Calculated properties

Task: estimate the DFT-r2SCAN result for Cr3Pt5 (P4/mmm) (on the lattice of V3Pt5).
Answer: B0 227 GPa

Task: estimate the rVV10 result for C7H7IN2O (P-1).
Answer: B0 13 GPa

Q: What does DFT-HSE06 give for VRu3 (Pm-3m, No. 221)?
A: The B0 is 322 GPa.

Q: What does MACE-MPA-0 (machine-learned potential) give for RuO2 (C2/m)?
A: The B0 is 149 GPa.
In the lab, RuO2 (phase not stated) shows a bulk modulus of 270 GPa (isothermal).

Q: What does PET-OMat-S (machine-learned potential) give for MnRu5 (Amm2, No. 38)?
A: The B0 is 262 GPa.

Q: What does PET-OMat-S (machine-learned potential) give for Ru7Ni3 (P-6m2, No. 187)?
A: The B0 is 258 GPa.

Q: What does r2SCAN+rVV10 give for C20H8Cl2Mn2O8S2 (P-1, No. 2)?
A: The B0 is 13 GPa.

Q: What does MACE-MPA-0 (machine-learned potential) give for GaBN2 (P3m1)?
A: The B0 is 197 GPa.

Task: estimate the DFT-HSE06 result for InTaNi2 (P4/mmm, No. 123).
Answer: B0 159 GPa

Task: estimate the DFT-PBEsol result for ScB3N4 (P-43m, No. 215).
Answer: B0 272 GPa

Q: What does MACE-MPA-0 (machine-learned potential) give for Mo2GaC (C2/m, No. 12)?
A: The B0 is 160 GPa.

Task: estimate the SevenNet-l3i5 (machine-learned potential) result for LaHfAgN (Cmcm, No. 63).
Answer: B0 80 GPa

Q: What does MACE-MPA-0 (machine-learned potential) give for Sc3GaSe3S3 (R3)?
A: The B0 is 67 GPa.

Q: What does r2SCAN+D3(BJ) give for α-CO?
A: The B0 is 4 GPa.
Measurements on CO (P63/mmc) find a bulk modulus of 1.338 GPa (single crystal, 67.6 K, adiabatic).

Task: estimate the PET-OMat-S (machine-learned potential) result for Ag2CdSnTe4 (I-42m).
Answer: B0 36 GPa

Task: estimate the MACE-MPA-0 (machine-learned potential) result for CoIrNi2Cu2 (C2/m, No. 12).
Answer: B0 195 GPa